First-principles data

Within PBEsol, Cd7Sn (P4/mmm) is found to have a volume of 21.8 Å³ per atom.

Within PET-OMat-S (machine-learned potential), beta-Sn (+1% biaxial strain in the (001) plane) is found to have a volume of 29.0 Å³ per atom. Measurements on unstrained Sn (I41/amd) find a volume of 27.05 Å³/atom (diffraction).

Within PBE+D3(BJ), Mg4ZnCdO6 (Pm) is found to have a calculated minimum vertical band gap of 2.501 eV.

TeSe5 (C2) (-2.4% biaxial strain in the (001) plane) was studied in PBE+D3(BJ), where its lattice parameter a equals 13.80 angstrom, its lattice parameter b equals 7.983 angstrom, its c equals 5.360 angstrom, its crystallographic density Dx equals 5.875 g cm⁻³, its mean NN distance equals 2.503 angstrom and its min. Te–1NN distance equals 2.630 angstrom.

Within PBEsol, cubic BaTiO3 (+2.25% shear strain between [110] and [001]) is found to have a calculated bandgap energy of 1.71 eV. As measured, unstrained BaTiO3 (Pm-3m) has a band gap of 3.41 eV (thermal gap from high-temperature equilibrium conductivity (above 600 C), conductivity minimum vs PO2).

Within PBEsol, Cu2CdSnO4 (P-3m1) (-0.75% biaxial strain in the (0001) plane) is found to have a lattice parameter a of 3.386 angstrom, a c of 11.55 angstrom, a crystallographic density Dx of 6.112 g cm⁻³, a mean NN distance of 1.899 angstrom, a min. O–1NN distance of 1.753 angstrom and a largest O–ligand distance in the first coordination shell of 1.855 angstrom.

Within SCAN, HfTi2TaSi4 (Pmmm) (at 16 GPa) is found to have a density of states within about 0.2 eV of the Fermi energy of 0.428 states/eV per atom.

Within PBE, InGaAl2N4 (Cm) (-0.8% biaxial strain in the (001) plane) is found to have a calculated minimum vertical band gap of 1.795 eV.

LuCuPI (P3m1) was studied in mBJ, where its effective mass of electrons equals 0.48 m_e.

MgGeO2 (P4mm) was studied in rev-vdW-DF2, where its crystallographic density Dx equals 3.713 g cm⁻³, its mean NN distance equals 2.031 angstrom, its lattice parameter a equals 3.840 angstrom, its c equals 11.73 angstrom and its mean distance between the germanium site and the 4 closest atoms equals 2.142 angstrom.

Within r2SCAN, Mg2CoZn2O5 (R-3m) is found to have a max. atomic spin moment ms of 2.660 Bohr magnetons.

L10 NiFe (P4/mmm) (started as Cmmm) was studied in MEAM (force field), where its E − E(P-6m2) equals -53.16 meV/atom.

CdVO3 (Cmcm) (started as Cmcm) was studied in MACE-MPA-0 (machine-learned potential), where its volume equals 17.0 Å³ per atom. As measured, CdVO3 (Pnma) has a volume of 13.39 Å³/atom (diffraction).

Within PBEsol, Mg2Hg2SeTe3 (Fmm2) is found to have a formation energy of -0.52 eV per atom.

Within PBE, dhcp Pd (+1% biaxial strain in the (0001) plane) is found to have a volume of 15.5 Å³ per atom. In experiments on unstrained Pd (Fm-3m), the volume is 14.71 Å³/atom (diffraction).

An atomically thin sheet of GeBiInS4 was studied in PBEsol (remark: doubtful: the gap is so narrow that the bands may be inverted), where its effective mass of electrons equals 0.18 m_e.